Calculations on Ag2CuAl in I-4m2 with EAM (force field) (remark: without LO-TO splitting) yield a highest Γ-point phonon frequency of 249 1/cm.
Calculations on the (001) surface of rutile HfO2 in P42/mnm (8.1 Å film) with DFT (PBE) yield a mean nearest-neighbour distance of 2.010 Å, a geometric slab thickness excluding atomic radii of 6.428 Å and a shortest interatomic distance of 1.956 Å.
Calculations on an ultrathin sheet of monoclinic VCrP2Se8 in C2 (2-layer) with DFT (LDA) yield a work function of 5.1 eV.
With RPBE, we obtain for cubic C in Fd-3m a volume per atom of 6 A^3/atom. Measurements on it find a volume of 5.67 Å³/atom (313 K, diffraction).
With PBE+D3(BJ), we obtain for a sheet of BaSnF4 in P4/nmm (1 layer) an electron affinity of 1.4 eV.
With MACE-MPA-0 (machine-learned potential), we obtain for a (100)-oriented surface of tetragonal PbSn4Se5 in I4/mmm (4.3 Å slab) a specific surface energy of 0.1 J m-2.
With hybrid DFT (HSE06), we obtain for a neutral S vacancy (next to 1 Cd and 3 Hg) in CdHgS2 in R3m (28-atom cell) a calculated largest energy gap near the Fermi level of 2.003 eV and a calculated energy separation between the highest filled and lowest empty states of 2.003 eV.
Calculations on a sheet of Zn2In2S5 in P63mc (1 layer) with PET-OMAD-S+D3(BJ) (machine-learned potential) yield a ΔH_f of -0.6 eV per atom.